Simulation summary

SrCa2Mg6N6 (P-3m1)
functional: r2SCAN
calculated band gap E_g: 2.43 eV

La3O4Br (P4/mmm, no. 123)
functional: r2SCAN, of the electrons alone, at long wavelengths
refractive index: 2.019
birefringence: 0.156

AgI (Pc)
functional: r2SCAN+D4
average volume per atom: 33.7 Å3/atom
lab value: AgI (P6mm): volume 34.45 Å³/atom (diffraction)

Ti3O5 (trititanium pentoxide) (C2/m, no. 12)
functional: r2SCAN+rVV10, for the best-conducting or the mean polarisation
lowest plasmon energy for the most conductive or the average polarisation: 2.41 eV

RbBr2Cl (Pnma)
functional: G0W0 with spin-orbit coupling
calculated band gap E_g: 4.69 eV

SnBa2SbO6 (Fm-3m, no. 225)
functional: r2SCAN
minimum principal-axis plasma energy ħω_p,min: 3.66 eV
total solar absorptance of a smooth, flat surface: 58 %
T_vis (daylight, 200 nm thick film): 41 %

ZnP2 (Pna21)
functional: r2SCANh
calculated smallest direct gap: 2.55 eV
volumetric mass density: 3.58 g cm⁻³
lab value: ZnP2 (P43212): smallest direct gap 2.46 eV (at an unstated temperature); ZnP2 (phase not stated): density 3.51 g/cm³

PbHfO3 (lead hafnate) (Ima2, no. 46)
functional: r2SCAN, of the electrons alone, at long wavelengths
refractive index: 2.340
birefringence: 0.039

CrSI (P42/mmc, no. 131), transition: Curie
functional: r2SCAN+rVV10 fit to orders
Curie-Weiss temperature from energy mapping: 262 K
spin-wave bandwidth from exchange constants fitted to magnetic orderings: 70 meV
D_sw (energy-mapping method): 58 meV Å²

InGe7 (P-43m)
functional: linear response in PBEsol
λ: 0.58

K2Li2HfTe4 (C2/m), start: r²SCAN
functional: GW (G0W0 from r2SCAN)
calculated band gap E_g: 1.60 eV

GaSeCl (Pnnm, no. 58)
functional: r2SCAN+rVV10
effective mass of electrons: 0.32 m₀